First-principles data

According to PBEsol, CaSO4 (F-43m) (-0.5% uniaxial strain along [001]) has an energy relative to the unstrained cell of 0.028 meV/atom and a uniaxial stress, positive in tension of -0.039 GPa.
At the PBE level, rhombohedral Sb (R-3m) (+2.4% biaxial strain in the (0001) plane) shows an energy relative to the unstrained cell of 10.16 meV/atom and a mean in-plane stress, positive in tension of 2.076 GPa.
According to PBE+D3(BJ), PtTe (R-3m) (+1% biaxial strain in the (0001) plane) has a lattice constant a of 4.005 Å, a lattice constant c of 19.42 Å, a density of 11.92 g/cm³, a mean distance to the nearest neighbour of 2.613 Å, a shortest distance from Te to its first shell of neighbours of 2.613 Å and a longest distance from Te to its first shell of neighbours of 2.613 Å. Measurements on unstrained PtTe (R-3m) find a = 3.953, c = 19.794 Å (single crystal, 200 K, single-crystal X-ray diffraction).
At the PBEsol level, Li2Be2AsSb (P-6m2) shows a hole mass (harmonic mean over directions) of 0.310 m_e, a shear modulus (Hill average) of 31.55 GPa, a Young's modulus (Hill average) of 76.64 GPa, an elastic constant C11 of 163.7 GPa and an elastic constant C12 of 50.44 GPa.